Simulation summary

Calculations on L12 NbRh$_{3}$ with RPBE yield a rigidity modulus μ of the isotropic aggregate of 142 GPa, a tensile modulus (isotropic) of 355 GPa, an isotropic Poisson ratio ν of 0.251, a C$_{11}$ of 379 GPa, a C$_{12}$ of 167 GPa and a C$_{13}$ of 167 GPa.
Calculations on hexagonal CsMnBr$_{3}$ in P6$_{3}$/mmc with LDA yield a rigidity modulus μ of the isotropic aggregate of 10.4 GPa, a tensile modulus (isotropic) of 26.9 GPa, an isotropic Poisson ratio ν of 0.296, a C$_{11}$ of 39.4 GPa, a C$_{12}$ of 14.8 GPa and a C$_{13}$ of 10.3 GPa.
Calculations on monoclinic HfB$_{2}$O$_{5}$ in P2$_{1}$/c with revTPSS yield a rigidity modulus μ of the isotropic aggregate of 143 GPa, a tensile modulus (isotropic) of 355 GPa, an isotropic Poisson ratio ν of 0.244, a C$_{11}$ of 401 GPa, a C$_{12}$ of 144 GPa and a C$_{13}$ of 108 GPa.
With PBE0, we obtain for chalcopyrite CuGaSe$_{2}$ in I$\bar{4}$2d a rigidity modulus μ of the isotropic aggregate of 31.5 GPa, a tensile modulus (isotropic) of 81.6 GPa, an isotropic Poisson ratio ν of 0.295, a C$_{11}$ of 92.1 GPa, a C$_{12}$ of 51.7 GPa and a C$_{13}$ of 53.7 GPa.
With vdW-DF2, we obtain for dwornikite (NiSO$_{4}$·H$_{2}$O) a rigidity modulus μ of the isotropic aggregate of 30.3 GPa, a tensile modulus (isotropic) of 78.1 GPa, an isotropic Poisson ratio ν of 0.289, a C$_{11}$ of 144 GPa, a C$_{12}$ of 62.2 GPa and a C$_{13}$ of 37.2 GPa.
Measurements on PtSb2 (Pa-3) find a C11 of 260 GPa (pyrite, single crystal, 298 K, ultrasonic pulse-echo) and a C12 of 68 GPa (pyrite, single crystal, 298 K, ultrasonic pulse-echo). Calculations on pyrite-type PtSb2 in Pa-3 with PBE+D3 yield a rigidity modulus μ of the isotropic aggregate of 61.7 GPa, a tensile modulus (isotropic) of 158 GPa, an isotropic Poisson ratio ν of 0.277, a C$_{11}$ of 233 GPa, a C$_{12}$ of 60.3 GPa and a C$_{13}$ of 60.3 GPa.
In the lab, Ir (Fm-3m) shows a shear modulus of 220.6 GPa, a Young's modulus of 524 GPa (fcc), a Poisson's ratio of 0.26 (fcc, 293 K), a C11 of 580 GPa (fcc, 298 K) and a C12 of 242 GPa (single crystal, 300 K). Calculations on face-centered cubic Ir with revTPSS yield a rigidity modulus μ of the isotropic aggregate of 250 GPa, a tensile modulus (isotropic) of 619 GPa, an isotropic Poisson ratio ν of 0.239, a C$_{11}$ of 656 GPa, a C$_{12}$ of 265 GPa and a C$_{13}$ of 265 GPa.
When Nb3Sn (Pm-3n) is measured, the Young's modulus is 130 GPa (A15, polycrystal, 300 K, reacted layer, about 1-2 at.% Cu, slightly Sn-poor, vibrating reed), the C11 is 253.8 GPa (single crystal, 300 K, 24.5 at.% Sn, ultrasonic) and the C12 is 112.4 GPa (single crystal, 300 K, 24.5 at.% Sn, ultrasonic). With revPBE+D3, we obtain for cubic Nb$_{3}$Sn a rigidity modulus μ of the isotropic aggregate of 45.1 GPa, a tensile modulus (isotropic) of 125 GPa, an isotropic Poisson ratio ν of 0.386, a C$_{11}$ of 257 GPa, a C$_{12}$ of 146 GPa and a C$_{13}$ of 146 GPa.